crystal	symmetry	system	theory	remark	result	measured
beta-AgGaO2	-	(010) surface, 10.6 Å film	hybrid DFT (HSE06)	-	calculated Eg^dir 2.039 eV	bulk AgGaO2 (Pna21): band gap 2.2 eV (powder)
TiS2	C2/m	sheet, 1 layer	r2SCAN-L	-	calculated Eg^dir 0.579 eV	-
MgCd2SSe2	Cmc21, #36	(010) surface, 10.9 Å film	hybrid DFT (HSE06)	-	calculated Eg^dir 2.628 eV	-
InAl2PSb2	P3m1, #156	(11-20) surface, 4.3 Å film	hybrid DFT (HSE06)	-	calculated Eg^dir 2.278 eV	-
SrSeO3	P21/m, #11	(100) surface, 16.9 Å film	HSE12	-	calculated Eg^dir 5.633 eV	-
ZnSnO3	Pnc2	(010) surface, 7.8 Å film	hybrid DFT (HSE06)	-	calculated Eg^dir 2.627 eV	bulk ZnSnO3 (R-3): optical gap 3.7 eV (at an unstated temperature, by optical absorption)
InBN2	I-42d	(110) surface, 9.5 Å film	DFT (LDA)	-	calculated Eg^dir 1.331 eV	-
HgZn3STe3	P3m1, #156	(11-20) surface, 6.4 Å film	DFT-PBEsol	-	calculated Eg^dir 1.710 eV	-
AsSeCl	C2/m, #12	sheet, 3 layers	HSE06+D3	-	calculated Eg^dir 1.830 eV; mh* (harmonic average over directions) 0.693 m₀	-
MoTe2	P-6m2	sheet, 2 layers	GLLB-SC	-	calculated Eg^dir 1.519 eV	bulk MoTe2 (P63/mmc): smallest direct gap 1.06 eV (spectroscopic ellipsometry)
Hf2SnSe5Te	Cm	sheet, 2 layers	MS-PBEl	doubtful: the gap is so narrow that the bands may be crossed or inverted	calculated Eg^dir 0.772 eV	-
SrCaNF	R3m, #160	(11-20) surface, 10.8 Å film	r2SCAN+SOC	-	calculated Eg^dir 1.201 eV	-
Ag2SnS2Se	Cmc21, #36	(100) surface, 18.3 Å film	DFT (LDA)	-	calculated Eg^dir 0.532 eV	-
CuSn2GaO4	C2/m, #12	(100) surface, 16.9 Å film	HISS	-	calculated Eg^dir 2.863 eV	-
Ga3TeSeS	Cm	sheet, 1 layer	HISS+SOC	-	calculated Eg^dir 2.467 eV; mh* (harmonic average over directions) 0.218 m₀	-
CsTiSeS2	P-1, #2	(110) surface, 10.3 Å film	DFT (r2SCAN)	-	calculated Eg^dir 0.462 eV	-
LiH2N	C2/c, #15	-	r2SCAN+D3(BJ)	-	calculated Eg^dir 3.147 eV	-
Hf2ZrSiC4	P3m1, #156	-	DFT (r2SCAN)	-	calculated Eg^dir 1.550 eV	-
SrAuBi	F-43m, #216	(110) surface, 7.5 Å film	DFT (r2SCAN)	-	calculated Eg^dir 0.547 eV	-
FrAuSe	Cmcm, #63	(100) surface, 3.6 Å film	hybrid DFT (HSE06)	-	calculated Eg^dir 2.097 eV	-
NbS2F2	P-1	-	HSE06+D3	-	calculated Eg^dir 2.886 eV	-
Cs3H2F	I4/mmm, #139	(100) surface, 8.7 Å film	HLE17	-	calculated Eg^dir 3.070 eV	-
La3Ta2N6	I4/mmm	(101) surface, 7.9 Å film	hybrid DFT (HSE06)	-	calculated Eg^dir 0.163 eV	-
Bi2Si2O7	C2/m, #12	(110) surface, 16.7 Å film	hybrid DFT (HSE06)	-	calculated Eg^dir 3.616 eV	-
GeI2	P63mc, #186	sheet, 4 layers	hybrid DFT (HSE06)	-	calculated Eg^dir 2.705 eV; mh* (harmonic average over directions) 1.254 m₀	bulk GeI2 (P-3m1): band gap 2.59 eV (optical measurement)
GeSe	R-3m, #166	sheet, 4 layers	hybrid DFT (HSE06)	-	calculated Eg^dir 0.786 eV; mh* (harmonic average over directions) 0.407 m₀	GeSe (Pnma): smallest direct gap 1.52 eV (nanostructure, 4 layers, diffuse reflectance)
Al2O3	Cmc21, #36	(100) surface, 19.4 Å film	DFT (r2SCAN)	-	calculated Eg^dir 2.402 eV	bulk Al2O3 (alpha (corundum), R-3c): optical gap 8.7 eV (optical absorption)
Cs3ClBr2	P-3m1, #164	(10-10) surface, 4.3 Å film	DFT (r2SCAN)	-	calculated Eg^dir 4.108 eV	-
Ga4AlP3As2	R3m	(11-20) surface, 3.9 Å film	optB88-vdW	-	calculated Eg^dir 2.069 eV	-
Al2Te3	Cc, #9	(010) surface, 19.0 Å film	DFT (r2SCAN)	-	calculated Eg^dir 1.648 eV	bulk Al2Te3 (wurtzite, P63mc): optical gap 2.2 eV (300 K)
Sr3As2	Immm, #71	(010) surface, 8.9 Å film	hybrid DFT (HSE06)	-	calculated Eg^dir 0.707 eV	-
Ag3PSe4	Pmn21	(100) surface, 15.7 Å film	HSE12	-	calculated Eg^dir 2.272 eV	-